Calculated properties

W2Re3Co3B4 (Pm) by r²SCAN => shear modulus 161.2 GPa, Young's modulus 421 GPa
LaNiO<sub>4</sub>Sr (Cmmm) by r²SCAN+U (remark: the magnetic order is undecided) => largest atomic moment 1.47 μB, magnetisation 0.13 T, lead of parallel spins over the best other order 0.0 meV per magnetic atom
PdCl2 (R-3) by HSE => computed least direct gap 2.74 eV
HfTi3O8 (P-4m2) by HSE => computed least direct gap 3.79 eV, density 5.20 g/cm³, energy above competing phases 24 meV/atom
BrLiY (R-3m) by r²SCAN+D4 => magnetic moment 0.00 μB per atom
Fe<sub>3</sub>IrSb<sub>8</sub> (P2/m) by r²SCAN (remark: the magnetic order is undecided) => magnetic moment 0.21 μB per atom
Gd2Hf4O11 (C222) by r²SCAN => density 9.47 g/cm³, energy above competing phases 102 meV/atom, cohesive energy 7.51 eV/atom
LiRbS (P4/nmm) by r²SCAN+rVV10 => volume 23.1 Å³ per atom; vs measured: volume 23.67 Å³/atom (diffraction)